{"compound": "PbGe", "space_group": "C2/m, monoclinic", "system": "at 2 GPa", "method": "AM05", "density of states within about 0.2 eV of the Fermi level [states/eV per atom]": 0.140}
{"compound": "Li₂AuHf", "space_group": "F4̄3m, cubic", "method": "vdW-DF3-opt2", "density of states within about 0.2 eV of the Fermi level [states/eV per atom]": 1.218, "mean Fermi velocity [10⁵ m/s]": 1.444}
{"compound": "Zn₃AuPt₂", "space_group": "P4/mmm, tetragonal", "system": "at 3 GPa", "method": "OFR2", "density of states within about 0.2 eV of the Fermi level [states/eV per atom]": 0.258}
{"compound": "AlRhRuNb", "space_group": "I4̄m2, tetragonal", "system": "lattice fixed to that of NbRuNiAl", "method": "r2SCAN-L", "density of states within about 0.2 eV of the Fermi level [states/eV per atom]": 0.352, "mean Fermi velocity [10⁵ m/s]": 5.693}
{"compound": "GaZn₂SrSi", "space_group": "I4mm, tetragonal", "system": "uniaxial strain ε = +1.6% along [100]", "method": "HSE12s", "density of states within about 0.2 eV of the Fermi level [states/eV per atom]": 0.211, "energy relative to the unstrained cell [meV/atom]": 1.811, "uniaxial stress, positive in tension [GPa]": 1.754}
{"compound": "Co₂B", "space_group": "I4/mcm, tetragonal", "system": "+0.8% (001) biaxial strain", "method": "GGA-PBEsol", "density of states within about 0.2 eV of the Fermi level [states/eV per atom]": 1.111, "spin polarisation near the Fermi level [%]": -50.37, "largest spin moment on one atom [μB]": 0.950, "energy relative to the unstrained cell [meV/atom]": 1.748, "mean in-plane stress, positive in tension [GPa]": 3.780, "experiment": "unstrained Co2B (tetragonal CuAl2-type, I4/mcm): ordered moment = 0.8 μB (for Co)"}
{"compound": "Al₂CuSe₄", "space_group": "I4̄2m, tetragonal", "method": "GGA-PBEsol", "density of states within about 0.2 eV of the Fermi level [states/eV per atom]": 0.519, "shear modulus (Hill average) [GPa]": 19.55, "Young's modulus (Hill average) [GPa]": 50.83, "elastic constant C11 [GPa]": 59.08, "elastic constant C12 [GPa]": 42.28, "elastic constant C13 [GPa]": 28.88}
{"compound": "D022 VPd3", "space_group": "I4/mmm", "system": "+4.5% shear strain between [100] and [001]", "method": "WC", "density of states within about 0.2 eV of the Fermi level [states/eV per atom]": 0.847, "mean Fermi velocity [10⁵ m/s]": 2.846, "spin polarisation near the Fermi level [%]": 29.86, "largest spin moment on one atom [μB]": 0.495}
{"compound": "Zr2VCN", "space_group": "C2", "method": "r2SCAN-L", "density of states within about 0.2 eV of the Fermi level [states/eV per atom]": 0.462}
{"compound": "CoRh₇", "space_group": "Fm3̄m, cubic", "method": "HSE", "remark": "not the ground state", "density of states within about 0.2 eV of the Fermi level [states/eV per atom]": 0.675, "spin polarisation near the Fermi level [%]": 4.83, "shear modulus (Hill average) [GPa]": 153.1, "Young's modulus (Hill average) [GPa]": 384.5, "elastic constant C11 [GPa]": 410.7, "elastic constant C12 [GPa]": 188.2}
{"compound": "AgBaO₂", "space_group": "Cmcm, orthorhombic", "system": "lattice fixed to that of BaRhO₂", "method": "LDA", "density of states within about 0.2 eV of the Fermi level [states/eV per atom]": 0.671}
{"compound": "Cu₃Ge", "space_group": "Pm3̄m, cubic", "method": "r2SCAN+rVV10", "density of states within about 0.2 eV of the Fermi level [states/eV per atom]": 0.298, "mean Fermi velocity [10⁵ m/s]": 10.27}
{"compound": "ordered Ba₀.₅Ca₀.₅", "space_group": "R3̄m, rhombohedral", "method": "HSE03", "density of states within about 0.2 eV of the Fermi level [states/eV per atom]": 1.250, "mean Fermi velocity [10⁵ m/s]": 2.756}
{"compound": "NbW2Mo", "space_group": "F-43m", "method": "HISS", "remark": "doubtful", "density of states within about 0.2 eV of the Fermi level [states/eV per atom]": 0.284}
{"compound": "Ti6Ga2C", "space_group": "P4/mmm", "method": "LDA (VWN)", "density of states within about 0.2 eV of the Fermi level [states/eV per atom]": 1.058}
{"compound": "CoTiSi", "space_group": "P6̄2m, hexagonal", "system": "uniaxial strain ε = +2.4% along [112̄0]", "method": "HSE", "density of states within about 0.2 eV of the Fermi level [states/eV per atom]": 0.381, "energy relative to the unstrained cell [meV/atom]": 6.577, "uniaxial stress, positive in tension [GPa]": 6.786}